At the r²SCAN level, AlF4Li (space group C2/c, no. 15) shows a V/N of 11.7 Å^3/atom. At the r2SCAN+rVV10 level, PbPdPo (space group P213, no. 198) shows a V/N of 26.0 Å^3/atom. According to r²SCAN, Ag3Li2 (space group R-3m, no. 166) has a V/N of 16.4 Å^3/atom. According to r²SCAN, HgZn3 (space group Cmcm) has a V/N of 17.5 Å^3/atom. According to r²SCAN, ordered BaHg0.5Zn0.5S2 (space group P21, no. 4) has a V/N of 26.4 Å^3/atom. At the r²SCAN level, Cd2Tm2Zn15 (space group R-3m, no. 166) shows a V/N of 15.9 Å^3/atom. According to r²SCAN, rhombohedral O4SrU has a V/N of 13.7 Å^3/atom. At the r²SCAN level, Ga5H2Si3Sr5 (space group R3m, no. 160) shows a V/N of 22.9 Å^3/atom. According to r2SCAN+rVV10, Li4O5S (space group F-43m, no. 216) has a V/N of 11.7 Å^3/atom. At the r2SCAN+rVV10 level, SrTl (space group Pm-3m, no. 221) shows a V/N of 32.8 Å^3/atom. Experiment gives SrTl (Pm-3m) a volume of 32.58 Å³/atom (diffraction). At the r²SCAN level, BrIn (space group Cmcm, no. 63) shows a V/N of 32.5 Å^3/atom. As measured, it has a volume of 32.67 Å³/atom (diffraction). According to r²SCAN, ScIr7 (space group Fm-3m) has a V/N of 14.5 Å^3/atom. At the r²SCAN level, BaBePb3 (space group Pm-3m, no. 221) shows a V/N of 29.7 Å^3/atom. According to r²SCAN, Fe2P-type GePd2 has a V/N of 15.1 Å^3/atom. At the r²SCAN level, ordered Ga0.3Al0.7 (space group I-4m2, no. 119) shows a V/N of 16.5 Å^3/atom. At the r²SCAN level, hexagonal CuSe shows a V/N of 19.9 Å^3/atom. In experiments on it, the volume is 19.31 Å³/atom (diffraction).